DFT-PBEsol gives the (10-10) surface of PtAu in R-3m (4.1 Å film) a D(E) averaged from about 0.2 eV below to about 0.2 eV above E_F of 1.010 states/eV per atom. SCAN gives an O dopant on a N site (O_N) (site 3 of 4) in Zr3NbN4 (zirconium niobium nitride) in I4/mmm (O doping level: 12.5%) a D(E) averaged from about 0.4 eV below to about 0.4 eV above E_F of 0.388 states/eV per atom. DFT-PBE gives the (110) surface plane of AlN (aluminum nitride) in F-43m (10.9 Å thick film) a calculated VBM–CBM gap of 2.53 eV. In the lab, bulk AlN (zincblende, F-43m) shows a band gap of 5.34 eV. DFT-r2SCAN gives the ordered MnSi0.5Ge0.5(001) surface in P2_1 (9.2 Å thick film) a magnetic moment per atom of 1.33 μB/atom. MS2 gives the Al1 As1 B1 Bi1(11-20) surface in R3m (3.9 Å thick film) a conduction band minimum below the vacuum level of 3.76 eV. DFT-PBE predicts that a neutral Si vacancy in Si3As4 in P-43m (28-atom cell, Si-rich) (remark: doubtful: it includes the strain energy of another functional's geometry) has a defect formation energy of 0.65 eV. SevenNet-l3i5 (machine-learned potential) predicts that hexagonal La2O3 in P-3m1 has an E_form of -3.44 eV/atom. As measured, La2O3 (P-3m1) has a formation enthalpy of -428.7 kcal/mol (hexagonal, 298.15 K). DFT-PBEsol gives Al6 As3 P1 Sb2 in C2 an average electron effective mass of 0.32 mₑ. DFT-PBE gives the intermetallic CrAu4(110) surface in I4/m (4.6 Å thick film) a surface energy of 0.94 J/m². DFT-PBEsol gives the (010) surface of In2Al2BAs5 in Cm (6.0 Å film) a surface energy of 0.68 J/m². r2SCAN+rVV10 predicts that a free-standing 2D crystal of rhombohedral BN (2-layer slab) has a calculated VBM–CBM gap of 5.05 eV. When BN (R3m) is measured, the optical gap is 6.15 eV (film, 1 layer, 4 K, deep-UV reflectance contrast). rVV10 gives a free-standing 2D crystal of Ca1 Cl1 F1 in P3m1 (1-layer) an average electron effective mass of 0.85 mₑ. DFT-PBEsol gives CoNiGeSi in Pmn21 an atomic volume of 12.3 Å³/atom. SevenNet-0 (machine-learned potential) gives a N dopant on an O site (N_O) in ThO2 (thorium oxide) in Fm-3m (on 1 of 16 sublattice sites) a substitutional energy of 5.22 eV. DFT-PBEsol gives a neutral Al vacancy (next to 10 Al and 2 Ni) in Ni2Al5 in C2/m (28-atom cell) an average outward breathing displacement of the defect's nearest neighbours of -0.079 angstrom and a maximum change in position of a host atom of 0.231 angstrom. DFT-r2SCAN predicts that Al1 B2 N4 Sc1 in Pm has an average electron effective mass of 1.96 mₑ. DFT-PBE gives neutral I on the Ge site (I_Ge) in a sheet of Ge1 I2 (supercell size: 36 atoms) a VBM depth below vacuum of 5.70 eV. PBE+D3(BJ) predicts that P substituting for Te (next to 3 Sc) in ScSbSeTe2 in R3m (1 in 14) has an a of 4.034 angstrom, a c-axis length of 28.91 angstrom, an average of the 3 shortest interatomic distances from the doping site of 2.536 angstrom and a ΔV/V (per-atom volumes) of -2.065 %. DFT-r2SCAN predicts that the (110) surface plane of TaVC2 (tantalum vanadium carbide) in P4/mmm (8.6 Å thick film) (remark: doubtful: it includes the strain energy of another functional's geometry) has a surface energy of 1.41 J/m². DFT (LDA) gives litharge (PbO) (remark: doubtful: it includes the strain energy of another functional's geometry) an E_form of -1.31 eV/atom. Experiment gives PbO (P4/nmm) a formation enthalpy of -219 kJ/mol (α, tetragonal). DFT-PBE gives rock-salt InN in Fm-3m (remark: doubtful: the gap is so narrow that the bands may be crossed or inverted) a calculated VBM–CBM gap of 0.08 eV. Experimentally, InN (phase not stated) has a band gap of 0.7 eV (298 K, low doping, approximate). DFT-PBEsol gives a neutral Sn vacancy (V_Sn) (site 1 of 2) in HfSn3O8 (hafnium tin oxide) in C2/m (supercell size: 36 atoms) an average outward breathing displacement of the defect's nearest neighbours of 0.122 angstrom and a maximum change in position of a host atom of 0.252 angstrom. DFT-r2SCAN gives a Cd dopant on an In site (Cd_In) (next to 1 P and 3 Sb) in ordered InP0.5Sb0.5 in R3m (Cd doping level: 12.5%) a D(E) averaged from about 0.4 eV below to about 0.4 eV above E_F of 0.163 states/eV per atom. DFT (LDA) gives Cd1 I1 Sb3 Zn1 in Cc an E_form of -0.19 eV/atom.